DFT results

TlLu3 (space group P63/mmc, no. 194) | r2SCAN | bulk modulus: 58 GPa
HfTa2C3 (space group Immm) | r2SCAN | G: 224 GPa | Young's modulus: 542 GPa
Cu2BaTe2 (space group Pnma, no. 62) | HSEsol | theoretical min. direct gap: 1.17 eV | theoretical energy gap including spin-orbit interaction: 0.99 eV | crystallographic density Dx: 6.87 g/cm³ | energy relative to the most stable decomposition products: -23 meV atom⁻¹
(001) Pt2Ni5 surface (space group C2/m, no. 12) | r2SCAN | work function Φ: 4.82 eV
A-site-ordered perovskite Sn4Cu3SrO12 | r²SCAN+U | maximum atomic magnetic moment μ_max: 0.70 μ_B | net magnetization: 0.15 T | magnetic energy difference ΔE = E_other − EFM (lowest-energy other order): 1 meV per magnetic atom
In3VO6 (space group R-3), start: r²SCAN+U | DFT (r²SCAN+U) | Eg (r2SCAN+U starting point of G0W0): 0.29 eV
Rh2Ac5O12 (space group C2/m, no. 12) | r2SCAN | E_form: -2.75 eV/atom
ZnAlON (space group Pmc21) | HSE06 | theoretical min. direct gap: 3.91 eV
Mn5Co (space group Cmmm) | r2SCAN | volume per atom: 13.6 Å³ per atom
BaAg2Te2 (space group Pnma) | a search for surface states (r²SCAN+rVV10) (remark: may differ on a face or cut of like energy) | surface band gap (semilocal DFT): 1.10 eV
Y3GaN (space group Pm-3m) | PBEsol | volume per atom: 20.7 Å³ per atom
ScMg6LiO8 (space group P4/mmm, no. 123) | a hybrid's calculation of manganese's light (HSE06 ΔSCF on r²SCAN+U's structure, scaled to measurement) | luminescence energy of divalent manganese: 1.629 eV